Calculated properties

Measurements on unstrained Au (Fm-3m) find a volume of 16.88 Å³/atom (293 K, diffraction). Calculations on face-centered cubic Au (-0.75% (111) biaxial strain) with LDA yield a V/N of 16.5 Å³ per atom.